Computed values

| Compound | Case | Functional | Calculated band gap [eV] | measured |
|---|---|---|---|---|
| rock-salt strontium telluride | at 2 GPa | GW (G₀W₀@PBE) | 2.58 | SrTe (Fm-3m) at ambient pressure: smallest direct gap 3.6 eV (optical spectroscopy) |